DFT results

formula; symmetry; system; method; result; experiment
C15 NbCr₂; -; -; PBEsol; lattice constant a 6.872 Å; a = 6.99 Å (MgCu2 type)
rocksalt VN; #225; -; OFR2; net magnetic moment 0.0 μB per atom; -
BaV₂O₆·H₂O; #19; r²SCAN-relaxed geometry; HSE06; computed least direct gap 4.77 eV; -
NaInSe₂; #166; -; r²SCAN+D4; formation energy -1.0 eV per atom; -
alpha-KLuW₂O₈; -; -; r²SCAN0; volume 13 Å³ per atom; volume = 12.78 Å³/atom (293 K, diffraction)
3C-SiC; -; -; BLYP; volume 11 Å³ per atom; volume = 10.35 Å³/atom (diffraction)
Ba₂CuTeO₆; #12; -; vdW-DF3-opt2; "lattice constant a 10.297 Å; lattice constant b 5.716 Å; lattice constant c 10.191 Å; cell angle β 107.55 degrees"; -
LaB6; Pm-3m; -; r²SCAN0; "elastic constant C33 506 GPa; elastic constant C44 93.7 GPa; elastic constant C66 93.7 GPa"; C44 = 84 GPa (single crystal, 200 K, ultrasonic)